Computed values

crystal; symmetry; system; method; remark; calculated smallest direct gap [eV]; experiment
CuAu-ordered GaAlAs2; P-4m2; -; GW (G0W0@PBE); -; 1.947; -
monoclinic AlIn3N4; Pm; +2% axial strain in the [100] direction; DFT (PBEsol); -; 0.241; -
tetragonal In3P2As; I-4m2; ε_biax = +0.8% in the (100) plane; hybrid DFT (HSE06); -; 0.926; -
monoclinic GaIn2PAs2; Cm; -; DFT (PBE); -; 0.156; -
cubic Ga3AlSb4; P-43m; -; HSE06@PBE; -; 0.942; -
4H-silicon carbide; -; ε_biax = -1% in the (0001) plane; HSE06@PBE; -; 4.389; unstrained SiC (3C, F-43m): smallest direct gap 6.0 eV (298 K)
monoclinic Ge3TiO8; C2/m; in the unit cell of Ge3SiO8; hybrid DFT (HSE06); -; 4.051; -
TaNbO5; P2/m; -1.5% biaxial strain in the (100) plane, other dimensions held; DFT (PBEsol); -; 2.743; -
trigonal InBNP; P3m1; -; rSCAN; doubtful: the gap is so narrow that the bands may be crossed or inverted; 0.091; -
GaBPSb; P3m1; +1.6% biaxial strain in the (10-10) plane; GW (G0W0@PBE); -; 1.453; -
tetragonal GaN5O14; I-4; ε_biax = +1.5% in the (001) plane; r2SCAN+D3(BJ); -; 2.000; -
NaLiV2O6; C2/c; +2% biaxial strain in the (001) plane; r2SCAN+rVV10; -; 3.462; -
trigonal Ga5In3Se6S2; P3m1; ε_biax = -1% in the (0001) plane; r2SCAN+D4; -; 1.429; -
SnSi2Ge3; C222; -; DFT (PBE); -; 0.464; -
Pb2ZrTiO6; P4mm; -; DFT (PBEsol); -; 2.766; -
Na2ClBr; R-3m; -; GW (G0W0@PBE); -; 6.862; -
rhombohedral GaBAsP; R3m; +1.5% strain along the [1-100] axis, no transverse cell relaxation; rev-vdW-DF2; -; 0.966; -
monoclinic GeSi3O8; C2/m; -; HSE06@PBE; -; 5.760; -
orthorhombic tin(II) fluoride; -; -1% axial strain in the [100] direction; HSE06@PBE; -; 4.872; -
cubic TiZrBa2O6; Fm-3m; pressurized to 20 GPa; r2SCAN0; -; 5.204; -
LiNbO3-type lithium tantalate; -; ε_biax = +1.2% in the (0001) plane; PBEsol0; -; 6.032; unstrained LiTaO3 (R3c): smallest direct gap 4.9 eV (298 K)
perovskite cadmium metastannate; -; -; HSE06@PBE; -; 2.486; band gap 3.0 eV (powder)
orthorhombic Si2GeO6; C222; biaxially strained by +2% in the (100) plane, cell otherwise fixed; PBE+D3(BJ); -; 4.377; -
Ba2H3NO6; P-62m; +2% uniaxial strain along [0001]; DFT (PBEsol); -; 2.578; -